{"compound": "titanyl sulfate", "space_group": "Cmc2₁, orthorhombic", "method": "r2SCAN+D4", "crystallographic density D_x [g/cm^3]": 2.83, "energy relative to competing phases [meV per atom]": -51, "measured": "TiO(SO4) (phase not stated): density = 2.96 g/cm³"}
{"compound": "Cu₃NiO₆H₆Cl₂", "space_group": "R3̄m, rhombohedral", "method": "DFT (r2SCAN)", "C_V per unit volume at 298 K (r²SCAN, harmonic) [MJ/(m³·K)]": 2.48}
{"compound": "Co-Cu-Al compound CoCuAl₂", "space_group": "Cmme, orthorhombic", "method": "DFT (PBEsol)", "electrical resistivity at 300 K [micro-ohm cm]": 17}
{"compound": "palladium selenate", "space_group": "C2/c, monoclinic", "method": "an independent-particle absorption spectrum (r2SCAN+rVV10, shifted to HSE06's gap)", "birefringence value (Δn) at λ = 589 nm": 0.260, "589 nm refractive index": 2.06, "calculated offset of the absorption edge above E_g [eV]": 0.24}
{"compound": "lutetium silver selenide LuAgSe₂", "space_group": "R3m, rhombohedral", "method": "r2SCAN with spin-orbit coupling", "r2SCAN spin splitting at the valence band maximum [meV]": 2, "valence-band-edge Rashba constant calculated with r²SCAN [eV Å]": 0.09, "r2SCAN spin splitting at the conduction band minimum [meV]": 1, "Rashba parameter at the conduction band minimum (r2SCAN) [eV Å]": 0.08, "fraction of the CBM spin texture along a single axis (r2SCAN) [%]": 96}
{"compound": "Ni3In2S2", "space_group": "R-3m", "method": "r2SCAN+rVV10, from the optical spectrum", "intraband plasma frequency [eV]": 3.32}
{"compound": "thallium lutetium tungsten oxide TlLuW₂O₈", "space_group": "P3̄m1, trigonal", "method": "DFT (r2SCAN)", "heat of formation [eV per atom]": -2.5}
{"compound": "NiAs-type chromium(II) selenide", "system": "double counting: fixed, kelvin: 600", "method": "PBEsol+DMFT at 600 K with a fixed double counting, paramagnetic", "E_g (DMFT, paramagnetic) [eV]": 0.0, "largest persistent on-site moment along one axis in the paramagnetic DMFT solution [μB]": 4.0, "highest DMFT-calculated instantaneous local moment along the quantization axis [μB]": 4.12}
{"compound": "lithium dihydrogen phosphate", "space_group": "Pna2₁, orthorhombic", "method": "hybrid DFT (HSE06)", "calculated bandgap energy [eV]": 7.5}
{"compound": "YSr₃SbTe₃", "space_group": "P4/mmm, tetragonal", "method": "hybrid DFT (HSE06)", "calculated bandgap energy [eV]": 0.7}
{"compound": "demicheleite-(Br) (BiSBr)", "space_group": "Pnma", "method": "r2SCAN+rVV10, averaged at 300 K", "direction-averaged hole mass [m_e]": 1.54}
{"compound": "Sn₄O₉P₂", "space_group": "I4̄, tetragonal", "method": "DFT (r2SCAN)", "heat of formation [eV per atom]": -1.8}
{"compound": "Cs-Th-Cu-Au compound CsThCuAu₃", "space_group": "P3m1, trigonal", "method": "DFT (r2SCAN)", "net spin moment [μB per atom]": 0.0}
{"compound": "RbPH₂", "space_group": "P2₁/m, monoclinic", "method": "hybrid DFT (HSE06)", "calculated min. direct gap [eV]": 2.93, "crystallographic density D_x [g/cm^3]": 2.09, "energy relative to competing phases [meV per atom]": -47}
{"compound": "zirconium titanium hydride ZrTi₃H₄", "space_group": "Pmmm, orthorhombic", "method": "DFT (PBEsol)", "net spin moment [μB per atom]": 0.0}
{"compound": "Ac-Pt-Bi compound AcPt₄Bi", "space_group": "F4̄3m, cubic", "method": "r2SCAN+rVV10", "heat of formation [eV per atom]": -0.7}
{"compound": "platinum zinc germanide Pt₄Zn₃Ge₅", "space_group": "P4̄3m, cubic", "method": "DFT (r2SCAN)", "crystallographic density D_x [g/cm^3]": 10.52, "energy relative to competing phases [meV per atom]": 23, "cohesive energy E_c [eV per atom]": 4.25, "density of states at the Fermi energy [per eV per atom]": 0.38}
{"compound": "calcium aluminum phosphide CaAl₂P₂", "space_group": "P6₃/mmc, hexagonal", "method": "DD-RSH-CAM", "calculated bandgap energy [eV]": 0.9}
{"compound": "ThOs3Si2", "space_group": "P6/mmm", "method": "DFT (r2SCAN)", "heat of formation [eV per atom]": -0.5}
{"compound": "NbBiSiO₆", "space_group": "P312, trigonal", "method": "r2SCAN+rVV10", "calculated min. direct gap [eV]": 2.54}
{"compound": "Li-Mg-In-Sn compound Li₄MgInSn₄", "space_group": "P4/mmm, tetragonal", "method": "DFT (r2SCAN)", "electrical resistivity at 300 K [micro-ohm cm]": 12}
{"compound": "K4SeS", "space_group": "R-3m", "method": "hybrid DFT (HSE06)", "calculated min. direct gap [eV]": 3.11}
{"compound": "Be₂GeO₄", "space_group": "P2₁/c, monoclinic", "method": "hybrid DFT (HSE06)", "calculated bandgap energy [eV]": 6.4}
{"compound": "Ag₂KPS₄", "space_group": "I4̄2m, tetragonal", "method": "hybrid DFT (HSE06)", "calculated bandgap energy [eV]": 2.2, "measured": "band gap = 2.92 eV (powder, optical absorption edge)"}
{"compound": "full-Heusler TlNa₂Sb", "method": "hybrid DFT (HSE06)", "heat of formation [eV per atom]": -0.4}
{"compound": "Cd2SnBr6", "space_group": "P-31m", "method": "DFT (r2SCAN)", "average volume per atom [Å³/atom]": 31}
{"compound": "TaW", "space_group": "Pm-3m", "method": "PBEsol, Reuss's bound at 300 K", "Reuss-averaged bulk modulus at 300 K (PBEsol) [GPa]": 257}
{"compound": "palladium silver aluminum oxide PdAg₄AlO₂", "space_group": "P3̄m1, trigonal", "method": "DFT (r2SCAN)", "average volume per atom [Å³/atom]": 14}
{"compound": "kawazulite (Bi₂Te₂Se)", "method": "r2SCAN+rVV10", "net spin moment [μB per atom]": 0.0}
{"compound": "RbH₂IBr₂", "space_group": "Cm, monoclinic", "method": "r2SCAN+rVV10", "net spin moment [μB per atom]": 0.0}
{"compound": "MoTeO₆", "space_group": "Pc, monoclinic", "method": "r2SCAN, of the electrons alone, at long wavelengths", "refractive index": 2.358, "birefringence magnitude": 0.273}
{"compound": "Li3AlF6", "space_group": "R3", "method": "DFT (PBEsol)", "crystallographic density D_x [g/cm^3]": 2.88}